Simulation summary

sphalerite (zinc sulphide), (001) in-plane biaxial strain of +1.6% | rev-vdW-DF2 | volume 20 Å³/atom; vs experimental value: unstrained ZnS (F-43m): volume 20.51 Å³/atom (diffraction)
body-centered tetragonal indium | DFT (r2SCAN) | volume 26 Å³/atom; vs experimental value: volume 25.49 Å³/atom (diffraction)
rhombohedral Ta$_2$VB$_6$ (R$\bar{3}$m, rhombohedral) | DFT (r2SCAN) | volume 9 Å³/atom
zinc blende indium phosphide, (110) in-plane biaxial strain of +1% | Vashishta (force field) | volume 26 Å³/atom; vs experimental value: unstrained InP (F-43m): volume 25.41 Å³/atom (diffraction)
Ruddlesden-Popper Sr2TiO4 (I4/mmm), -1.5% uniaxial strain along [001] | rigid-ion Morse (force field) | volume 14 Å³/atom; vs experimental value: unstrained Sr2TiO4 (I4/mmm): volume 13.58 Å³/atom (diffraction)
3C-silicon carbide, -1% strain applied along the [001] axis | DFT (PBE) | volume 10 Å³/atom; vs experimental value: unstrained SiC (F-43m): volume 10.35 Å³/atom (diffraction)
YBi2O4Cl (P4/mmm) | rVV10 | volume 17 Å³/atom; vs experimental value: volume 16.46 Å³/atom (diffraction)
layered hexagonal scandium nitride | BLYP | volume 14 Å³/atom; vs experimental value: ScN (Fm-3m): volume 11.39 Å³/atom (diffraction)
rock-salt NaCl (Fm-3m) | DFT (LDA) | volume 21 Å³/atom; vs experimental value: volume 22.43 Å³/atom (diffraction)
orthorhombic TiMoCu$_2$ (Pmmm, orthorhombic) | vdW-DF2 | volume 15 Å³/atom
Ta2Si (I4/mcm), +3% biaxial strain in the (110) plane | DFT (PBE) | volume 17 Å³/atom
rhombohedral Mg$_2$Ni$_3$B (R$\bar{3}$m, rhombohedral) | DFT (r2SCAN) | volume 12 Å³/atom
wurtzite zinc oxide, (0001) in-plane biaxial strain of -1.5% | Tersoff (force field) | volume 12 Å³/atom; vs experimental value: unstrained ZnO (P63mc): volume 11.90 Å³/atom (293 K, diffraction)
anti-rutile dititanium nitride | DFT (LDA) | volume 12 Å³/atom; vs experimental value: volume 12.37 Å³/atom (diffraction)
ZrV2C3 (I4/mmm) | DFT (PBEsol) | volume 10 Å³/atom
tetragonal MoZrTiN$_3$ (I4mm, tetragonal) | PET-OMAD-S (machine-learned potential) | volume 10 Å³/atom
TiAgGa2 (P-6m2) | DFT (r2SCAN) | volume 16 Å³/atom
rock salt tin arsenide (Fm$\bar{3}$m, cubic) | DFT (PBEsol) | volume 23 Å³/atom
fluorite-type cobalt disilicide | DFT (PBE) | volume 13 Å³/atom; vs experimental value: volume 12.87 Å³/atom (diffraction)
NbGa3 (I4/mmm) | DFT (PBE) | volume 16 Å³/atom; vs experimental value: volume 15.65 Å³/atom (293 K, diffraction)
hexagonal diamond silicon (P6$_3$/mmc, hexagonal) | DFT (PBE) | volume 21 Å³/atom; vs experimental value: Si (Fd-3m): volume 20.02 Å³/atom (300 K, diffraction)
half-Heusler niobium iron antimonide | rSCAN | volume 17 Å³/atom
tetragonal cesium superoxide | PET-OMAD-S (machine-learned potential) | volume 22 Å³/atom; vs experimental value: volume 24.55 Å³/atom (diffraction)
YLu3Pt4Sb4 (P-43m) | DFT (LDA) | volume 22 Å³/atom
hcp Mg (P63/mmc), at 1 GPa | DFT (LDA) | volume 21 Å³/atom; vs experimental value: Mg (P63/mmc) at ambient pressure: volume 23.24 Å³/atom (diffraction)
tetragonal RbSe$_2$ (I4/mmm, tetragonal) | MACE-MPA-0 (machine-learned potential) | volume 36 Å³/atom
cubic boron nitride | PW91 | volume 6 Å³/atom; vs experimental value: volume 5.91 Å³/atom (diffraction)
NiAs-type scandium monotelluride | PW91 | volume 26 Å³/atom
rhombohedral ordered Ge$_{0.5}$Si$_{0.5}$C (R3m, rhombohedral) | SevenNet-0 (machine-learned potential) | volume 12 Å³/atom
cubic Cr$_3$Mo (Fm$\bar{3}$m, cubic) | LAK | volume 13 Å³/atom
wurtzite AlN (P63mc) | AM05 | volume 11 Å³/atom; vs experimental value: volume 10.43 Å³/atom (diffraction)
wurtzite magnesium selenide, external pressure of 1.5 GPa | PET-OMat-S (machine-learned potential) | volume 26 Å³/atom